CaSi₂CN₂ (space group #36)
functional: r2SCAN
shear modulus: 125 GPa
Young's modulus: 311 GPa

K4Fe3F12 (space group R-3m)
functional: HSE06
volume: 14.5 Å³ per atom
measured: volume 14.18 Å³/atom (296 K, diffraction)

NbNiAs₂ (space group #62)
functional: r2SCAN
calculated band gap: 0.00 eV

FeAl₂BO₆ (space group #31)
functional: r2SCAN+U
density: 4.09 g/cm³
energy above competing phases: 91 meV/atom

RbCr₅Se₈ (space group #12)
functional: r2SCAN
formation energy: -0.96 eV per atom

Nd2MnMoO6 (space group P21/c)
functional: r2SCAN+U
volume: 12.9 Å³ per atom

LiMnWCl6 (space group R3)
functional: r2SCAN+U
density: 3.69 g/cm³

Cs₃GdSe₃ (space group #176)
functional: r2SCAN+rVV10
density: 3.76 g/cm³
energy above competing phases: 311 meV/atom
cohesive energy: 3.51 eV/atom

HfZrNiP (space group P21/m)
functional: r2SCAN
calculated band gap: 0.00 eV

Zr₂CuP (space group #11)
functional: PBEsol
formation energy: -0.81 eV per atom

Mg₃PCl₃ (space group #221)
functional: r2SCAN+rVV10
formation energy: -1.68 eV per atom

Li₂MnIn (space group #216)
functional: r2SCAN
magnetic moment: 1.00 μB per atom